DFT results

Within MACE-MPA-0 (machine-learned potential), substitutional Br on the Cl site in SiPCl (space group P1, triclinic) (site fraction 1/10) (remark: doubtful: it includes the strain energy of another functional's geometry) is found to have an energy of substitution of 0.48 eV.
rutile SnO2(0 0 1) (space group P42/mnm, tetragonal) (6.4-Å-thick slab) was studied in HSE06@PBE, where its electron affinity χ equals 5.86 eV. As measured, SnO2 (P42/mnm) has an electron affinity of 4.8 eV.
A sheet of α-SnS (space group Pnma) (2 layers) was studied in HSE06@PBE (remark: doubtful), where its computed bandgap energy equals 1.73 eV. As measured, SnS (orthorhombic monolayer, Pnma) has an optical gap of 1.4 eV (monolayer, UV-visible absorption).
Within r2SCAN, the (101) surface of Th2Ag (space group I4/mcm) (4.5 Å film) is found to have an average distance from each atom to its closest neighbor of 3.078 angstrom, a film thickness (nucleus to nucleus) of 2.697 angstrom and a smallest interatomic separation of 3.031 angstrom.
GaS (gallium sulfide) (space group R-3m, rhombohedral) was studied in HSE06, where its computed bandgap energy equals 2.35 eV. Measurements on GaS (3-layer polytype, R-3m) find a band gap of 2.55 eV (film, room-temperature photoluminescence).
Within PBEsol, a (001) film of PtNi2 (about 12 Å thick ({110} on the underlying cubic axes)) is found to have an E_vac − EF of 4.66 eV.
Pb4Zr2TiSnO12 (space group I4mm, tetragonal) was studied in mBJ, where its directional harmonic mean hole mass ⟨1/mh*⟩⁻¹ equals 0.746 m₀.
Within PBE, Mg4Zn3O7 (magnesium zinc oxide) (space group C2/m, monoclinic) is found to have an atomic volume of 9.9 Å³ per atom.